Q: What does r2SCAN give for the (210) face of orthorhombic La₂TiO₅?
A: The ionization energy is 6.10 eV.

Q: What does r2SCAN give for orthorhombic K₂LiGaAs₂ in Cmce, #64?
A: The formation enthalpy is -0.72 eV/atom.

Task: estimate the r2SCANh result for monoclinic Ca₂DyTaO₆ in P2₁/c, #14 (remark: 4f levels left out).
Answer: calculated minimum direct band gap 5.52 eV

Task: estimate the HSE06 result for cation-ordered orthorhombic zinc titanium nitride.
Answer: calculated minimum direct band gap 4.05 eV, density 4.89 g cm⁻³ and ΔE vs. competing phases -30 meV atom⁻¹

Q: What does r2SCAN give for A15 Mo3Al in Pm-3n?
A: The average volume per atom is 15.1 Å³ per atom.

Task: estimate the HSE06 result for orthorhombic BeGeN₂ in Pna2₁, #33.
Answer: phonon thermal conductivity in the direction of highest conductivity at 300 K from HSE06 Boltzmann transport calculations 72.25 W/(m·K)

Q: What does r2SCAN, with independent particles give for monoclinic Ho₅SiS₅ in Cm, #8?
A: The k_film(365 nm) is 0.73 and the refractive index n of the film at 365 nm is 2.50.

Task: estimate the r2SCAN+rVV10 result for trigonal Co₂PdTe₆ in P-31m, #162.
Answer: calculated E_gap 0.00 eV

Task: estimate the Boltzmann equation in r2SCAN result for rhombohedral TlDyTe₂ in R-3m, #166.
Answer: r2SCAN BTE coherent share of κ_lat at 300 K 7.00 %, κL anisotropy (max/min) at 300 K from the r²SCAN phonon BTE 1.32, minimum principal component of κph(300 K) from the BTE at the r²SCAN level 0.79 W/(m·K), mean relative phonon linewidth at 300 K (BTE, r2SCAN) 3.50 % and directionally averaged lattice contribution to the thermal conductivity at 300 K (DFT, r2SCAN) 1 W/(m·K)

Q: What does evGW0 give for orthorhombic Li₅YS₄ in Immm, #71?
A: The calculated E_gap is 4.53 eV.

Q: What does r2SCAN+rVV10 give for the (33-1) face of monoclinic Mg₂CdS₃ in Cc, #9?
A: The surface formation energy is 0.71 J m⁻².

Task: estimate the r2SCAN result for monoclinic gallium sesquisulfide.
Answer: r2SCAN-BTE phonon thermal conductivity at 300 K, maximised over all directions 10.66 W/(m·K)

Q: What does Boltzmann equation in r2SCAN, with In's mass set to 45 give for wolframite indium tantalate (temperature: 300, mass of: In, mass: 45.0)?
A: The wave-like tunneling fraction of the lattice thermal conductivity at 300 K from the Boltzmann transport equation in r2SCAN with the mass of one element altered is 2.94 %, the four-phonon contribution to the total scattering rate of heat-carrying phonons at 300 K with one element's mass modified (BTE, r2SCAN) is 3.8 %, the phonon mean free path at 50% cumulative lattice thermal conductivity at 300 K (BTE, r2SCAN, one element's mass changed) is 60.7 nm, the κph,a (300 K, r2SCAN BTE, modified mass for one atomic species) is 12.10 W/(m·K), the b-axis lattice thermal conductivity at 300 K (BTE, r2SCAN) with the atomic mass of one element changed is 9.07 W/(m·K) and the κph ∥ c (300 K, phonon BTE, DFT-r2SCAN, modified mass for one element) is 15.77 W/(m·K).

Task: estimate the r2SCAN result for kesterite Ag₂ZnGeS₄.
Answer: r2SCAN-BTE phonon thermal conductivity at 300 K, maximised over all directions 0.81 W/(m·K), κL (avg., isotopically pure, 300 K, r2SCAN-BTE) 0.76 W/(m·K), τ_4ph⁻¹/τ_tot⁻¹ for heat-carrying modes (r2SCAN-BTE, T = 300 K) 31.7 %, cutoff MFP giving half of the total lattice thermal conductivity at 300 K by the BTE with the r2SCAN meta-GGA 8.4 nm, lattice thermal conductivity along the a axis at 300 K from the Boltzmann transport equation with r2SCAN 0.81 W/(m·K) and lattice thermal conductivity along the b axis at 300 K (BTE, r2SCAN) 0.81 W/(m·K)

Task: estimate the r2SCAN result for the (213) surface of Fe5Co in P4/mmm.
Answer: electron work function 4.13 eV

Q: What does DD-r2SCANH give for CaFe2O4-type magnesium aluminum oxide?
A: The energy by which the lowest direct gap exceeds the band gap with the DD-r2SCANH functional is 0.00 eV.

Q: What does r2SCAN give for orthorhombic La₃Ir in Pnma, #62?
A: The maximum local magnetic moment is 0.07 μB, the Js is 0.06 T and the Fermi-level spin polarization magnitude is 2 %.

Task: estimate the Boltzmann equation in r2SCAN result for Ba2GeSi3O10 in P21.
Answer: r2SCAN BTE coherent share of κ_lat at 300 K 26.00 %, mean relative phonon linewidth at 300 K (BTE, r2SCAN) 3.90 % and directionally averaged lattice contribution to the thermal conductivity at 300 K (DFT, r2SCAN) 1.45 W/(m·K)

Q: What does G₀W₀@r2SCAN give for orthorhombic MgNiCu in Cmcm, #63?
A: The excited-electron lifetime at 2 eV from one-shot GW is 5.8 fs, the G0W0 electron inelastic mean free path at 2 eV is 5.7 nm, the G0W0 electron inelastic mean free path at 5 eV is 1.4 nm, the G0W0 hole lifetime at 2 eV is 2.4 fs and the inelastic mean free path (IMFP) of 2 eV holes from G₀W₀ is 0.4 nm.

Q: What does vdW-DF-cx give for EuGe2-type calcium disilicide in P-3m1, #164?
A: The calculated E_gap is 0.00 eV.
In the lab, CaSi2 (6-layer polytype, R-3m) shows a band gap of 0 eV (metallic, no gap).

Q: What does r2SCAN+U give for orthorhombic AlTi₂O₅ in Cmcm, #63?
A: The shear elastic modulus is 83 GPa and the Young's modulus E is 219 GPa.

Q: What does r2SCAN+DMFT at 600 K with no U on the anions, paramagnetic, at long wavelengths give for triclinic SrV₄O₁₀ in P-1, #2?
A: The long-wavelength refractive index from DMFT is 2.54.

Q: What does Boltzmann equation in r2SCAN+rVV10, with Ga's mass set to 28 give for tetragonal CuZn₂GaTe₄ in I-42m, #121 (temperature: 300, mass of: Ga, mass: 28.0)?
A: The κl,avg (300 K, BTE, r2SCAN, mass of one element modified) is 12.72 W/(m·K), the phonon thermal conductivity κph in the highest-κ direction at 300 K, from the Boltzmann equation with r2SCAN and a modified mass for one element is 12.75 W/(m·K), the lattice thermal conductivity along the least conductive direction at 300 K (BTE, r2SCAN, one element's atomic mass modified) is 12.71 W/(m·K), the ratio of κph along the most conductive direction to that along the least conductive at 300 K with one element assigned a different mass (Boltzmann transport, r²SCAN meta-GGA) is 1.00, the direction-averaged κL at 300 K without isotope scattering (r2SCAN phonon BTE, modified atomic mass for one element) is 13.13 W/(m·K) and the average frequency-normalised phonon broadening at 300 K from Boltzmann transport in r2SCAN with a modified mass for one element is 0.97 %.

Q: What does r2SCAN give for orthorhombic Y₂Co₂NiB₆ in Cmmm, #65?
A: The r2SCAN plasma frequency is 3.24 eV, the line resistivity at 8 nm linewidth and 300 K (square cross-section, r2SCAN) is 31.5 uOhm cm, the Ziman resistivity ρe-ph at T = 77 K (r²SCAN) is 1.43 uOhm cm, the r2SCAN Drude scattering time τ at 300 K is 18.5 fs, the temperature coefficient of resistivity (TCR) due to electron-phonon scattering at 300 K, calculated with r2SCAN is 0.489 % per K and the resistivity anisotropy ρ_max/ρ_min (r2SCAN) is 1.77.